Crystal  Symmetry  System  Theory  V/N [Å3/atom]  experiment
Ti<sub>6</sub>MnGe  Pmmn, orthorhombic  -  r2SCAN meta-GGA  16  -
Mn<sub>4</sub>CoSiB<sub>2</sub>  I4/mcm, tetragonal  -  r2SCAN meta-GGA  10  -
HfTiMnC  I4mm, tetragonal  -  r2SCAN meta-GGA  14  -
NiGe(BO<sub>3</sub>)<sub>2</sub>  R-3, rhombohedral  -  r2SCAN+U  9  -
YVO<sub>3</sub>  Pnma, orthorhombic  -  HSE06 hybrid DFT  11  volume 11.14 Å³/atom (diffraction)
SrCu<sub>2</sub>O<sub>2</sub>  I4<sub>1</sub>/amd, tetragonal  spin-unpolarized  r2SCAN meta-GGA  15  -
Cu2WSe4  I-42m  -  r2SCAN+rVV10  23  -
ZrNbMoS<sub>5</sub>  Cmc2<sub>1</sub>, orthorhombic  -  r2SCAN+rVV10  19  -